Within PET-OMat-S (machine-learned potential), Ag<sub>5</sub>Co<sub>2</sub>S<sub>4</sub>Br [Imm2] (remark: doubtful: it relaxed to a cell whose proportions differ from the given one's by over 8%) is found to have a lowest optical-branch frequency at the BZ center (negative for an imaginary mode) of -113.0 cm^-1.

lead selenide (PbSe) [Pm-3m] was studied in SCAN+rVV10, where its density of electronic states g(E) within roughly 0.2 eV on either side of the Fermi level equals 0.427 states/eV per atom and its ⟨v<sub>F</sub>⟩ equals 4.602 10⁵ m/s.

Within r2SCAN+rVV10, VGaF<sub>3</sub> (vanadium gallium fluoride) [Pm-3m] (under biaxial strain of +2% in the (001) plane) is found to have a magnetization M of 0.00 μB/atom.

Within DFT-PBEsol, Pb<sub>4</sub>SSe<sub>2</sub>Te [F222] is found to have an average volume per atom of 28.9 Å³ per atom.

the V-Ga compound V<sub>2</sub>Ga<sub>3</sub> [P-1] was studied in AM05, where its density of electronic states g(E) within roughly 0.2 eV on either side of the Fermi level equals 0.450 states/eV per atom.

orthorhombic cesium lead bromide [Pnma] (ε = -2.4% along [010], all other strain components zero) was studied in DFT-r2SCAN, where its median energy of optical excitations equals 6.433 eV, its strain-induced change in total energy equals 2.214 meV atom⁻¹ and its uniaxial stress σ (positive in tension) equals -0.707 GPa.

Within rVV10, C<sub>13</sub>H<sub>12</sub>N<sub>2</sub>O<sub>2</sub> [P-1] (external pressure of 1 GPa) is found to have a unit-cell edge length a of 6.262 Å, a b of 8.486 Å, a cell length c of 10.62 Å, a mass per unit volume of 1.531 g/cm³, a mean nearest-neighbour distance of 1.158 Å and a shortest bond length from H to its first coordination sphere of 1.087 Å. Measurements on C13H12N2O2 (P-1) find a = 6.737, b = 9.515, c = 10.495 Å (single crystal, 298 K, single-crystal X-ray diffraction, on the paper's own axes).

Within DFT-PBEsol, calcium scandate (CaSc<sub>2</sub>O<sub>4</sub>) [Pnma] is found to have an average volume per atom of 11.6 Å³ per atom. In the lab, CaSc2O4 (Pnma) shows a volume of 11.80 Å³/atom (diffraction).

the Ti-Al-Ru compound TiAlRu [Pmma] was studied in DFT-r2SCAN, where its elastic Debye temperature θ<sub>D</sub> equals 435.0 K.

manganese mononitride (MnN) [I4/mmm] (under biaxial strain of -2% in the (100) plane) was studied in DFT-PBEsol, where its magnetization M equals 0.00 μB/atom.

Within DFT-r2SCAN, the Sr-Y-Mg compound SrY<sub>3</sub>Mg<sub>4</sub> [P4/mmm] (remark: without LO-TO splitting) is found to have a highest optical phonon frequency at Γ of 218 cm^-1.

Within MACE-MPA-0 (machine-learned potential), the Ti-V-Mo-Co compound Ti<sub>3</sub>V<sub>3</sub>MoCo [Fmmm] is found to have an average volume per atom of 14.2 Å³ per atom.